* Bi2InSbTe6, V_Te× (next to 4 Bi, 1 In and 1 Sb) in a sheet, 20-atom cell: PBEsol (remark: doubtful) work function Φ 4.57 eV
* ordered Ta0.5Nb0.5S0.5Se1.5 [P3m1, no. 156], Bi_Se (site 2 of 6), 1 in 18: PBE+D3(BJ) lattice parameter along the a axis 3.374 Å, cell length c 24.73 Å, mean distance between the dopant and its 3 nearest neighbours 3.044 Å, relative change in volume per atom 0.308 %
* HfPtS4 (hafnium platinum sulfide) [P2/m, no. 10]: PBE+D3(BJ) hole effective mass (harmonic mean over directions) 0.575 m_0, Hill shear modulus 25.67 GPa, E_Hill 63.89 GPa, VRH Poisson's ratio 0.244
* ScCu2AlO4 (scandium copper aluminum oxide) [C2/m, no. 12]: MACE-MPA-0+D3(BJ) (machine-learned potential) bulk modulus B 155 GPa
* In3Al3P3Sb2As [P31m], (10-10) surface, 12.6 Å film: B3LYP electron affinity (EA) 3.47 eV
* Ge4SSeTe2 [Pm]: HSE06@PBE calculated largest energy gap near the Fermi level 1.045 eV, calculated E_LUMO − E_HOMO 1.045 eV
* NaZrAl4 intermetallic [Pm, no. 6], Zn_Al (site 1 of 4), 1 in 16: LDA average DOS within approximately ±0.4 eV of the Fermi level 0.463 states/eV per atom
* TiSn2O6 [C222]: PBEsol V/N 21.8 A^3/atom
* Ag6BiSbSe6 [R3, no. 146]: PET-OMAD-S+D3(BJ) (machine-learned potential) V/N 21.6 A^3/atom
* In5As4Sb [I-4m2], (100) surface, 6.6 Å film: PBEsol IP 4.71 eV
* ZrTaC2 [R-3m], (11-20) surface, 9.6 Å film: PBEsol work function Φ 3.66 eV
* ordered W0.75Mo0.25Se2 [Pmm2, no. 25], Cl_Se (site 2 of 4), 1 in 16: PBE+D3(BJ) (remark: doubtful: the cell's symmetry or starting geometry may have kept it from a lower structure) net spin magnetisation per cell 0.208 Bohr magnetons, largest local magnetic moment (spin contribution) 0.038 Bohr magnetons
* Na2Mg2SbAs [Pmma], (110) surface, 6.7 Å film: HSE06 electron affinity (EA) 3.43 eV
* Ba2ZrTaO6 (barium zirconium tantalum oxide) [Fm-3m, no. 225], V_Ta×, 40-atom cell, from the pure elements: AM05 (remark: doubtful: it includes the strain energy of another functional's geometry) E_form 5.66 eV
* TlGaPAs [R3m, no. 160]: PBEsol V/N 24.8 A^3/atom
* CrO3 [Ama2]: PBE+D3(BJ) V/N 14.6 A^3/atom; vs measured: volume 14.71 Å³/atom (diffraction)
* lithium-intercalated graphite (LiC6), under -3% of biaxial strain in the (0001) plane: PBEsol lattice parameter along the a axis 4.180 Å, cell length c 3.653 Å; vs measured: unstrained LiC6 (first-stage graphite intercalation compound, P6/mmm): a = 4.305, c = 3.706 Å
* LaBiO2I2 [P4mm, no. 99], ultrathin sheet, 3 layers: r2SCAN+rVV10 cleavage energy E_cl 0.31 J m⁻²
* CsCl-type FeRh(110), 10.5 Å film: PBEsol (remark: doubtful) average DOS within approximately ±0.2 eV of the Fermi level 0.847 states/eV per atom
* AgAlO2 (silver aluminum oxide) [P63/mmc, no. 194], Cd_Al, 1 in 8: HSE06+D3(BJ) calculated largest energy gap near the Fermi level 2.150 eV, calculated E_LUMO − E_HOMO 0.000 eV, net spin magnetisation per cell 1 Bohr magnetons, largest local magnetic moment (spin contribution) 0.130 Bohr magnetons; vs measured: undoped AgAlO2 (orthorhombic β, Pna21): band gap 2.95 eV
* MoSSe [P-6m2, no. 187]: rev-vdW-DF2 calculated largest energy gap near the Fermi level 0.664 eV, calculated E_LUMO − E_HOMO 0.664 eV; vs measured: MoSSe (P3m1): band gap 1.96 eV (film, 1 layer, 13 K, scanning tunnelling spectroscopy)
* Ga2AlP2As(11-20) [P3m1, no. 156], 3.9 Å film: HSE06@PBE electron affinity (EA) 3.40 eV
* rock-salt PbSe(110), 4.4 Å film: HSE06 calculated electronic band gap 2.18 eV; vs measured: bulk PbSe (Fm-3m): band gap 0.27 eV (approximate)
* polar orthorhombic ZrO2(100), 8.0 Å film: SevenNet-l3i5+D3(BJ) (machine-learned potential) surface energy σ 1.45 J m⁻²; vs measured: ZrO2 (monoclinic, P21/c): mean surface energy 1.9 J/m² (surface enthalpy, derived from experimental data)
* Li2SiO3(110) [Cmc21, no. 36], 13.7 Å film: LDA electron affinity (EA) 2.63 eV
* Cd4Hg2SSe5 [P3m1, no. 156], P_Se (site 5 of 5), 1 in 15: r²SCAN calculated largest energy gap near the Fermi level 0.280 eV, calculated E_LUMO − E_HOMO 0.000 eV
* hexagonal diamond (C), (10-10) face, 8.7 Å film, hydrogen-capped: r2SCAN+D4 calculated minimum direct energy gap 2.595 eV; vs measured: bulk C (diamond, Fd-3m): smallest direct gap 7.3 eV (Γ25'v to Γ15c)
* ordered Sn0.5Ge0.5SSe [Pm, no. 6], ultrathin sheet, 2 layers: rev-vdW-DF2 calculated electronic band gap 0.16 eV
* TiSnSe4 [Pmn21], sheet, 4 layers: rVV10 work function Φ 5.85 eV
* TiSi2 (titanium silicide) [Immm, no. 71], (010) face, 5.1 Å film: MACE-MPA-0 (machine-learned potential) surface energy σ 1.79 J m⁻²
* Ta8BC3 [P422, no. 89]: PBEsol average DOS within approximately ±0.4 eV of the Fermi level 0.425 states/eV per atom, Hill shear modulus 158.7 GPa, E_Hill 400.8 GPa, Γ-point frequency of the computational cell's topmost phonon branch 566.5 cm⁻¹, mixing energy relative to Ta2B and Ta2C in the I4/mcm structure -0.901 meV/atom, VRH Poisson's ratio 0.263
* SbP [P21]: PET-MAD-S 1.6+D3(BJ) (machine-learned potential) (remark: doubtful: it relaxed to a cell whose proportions differ from the given one's by over 8%) V/N 24.7 A^3/atom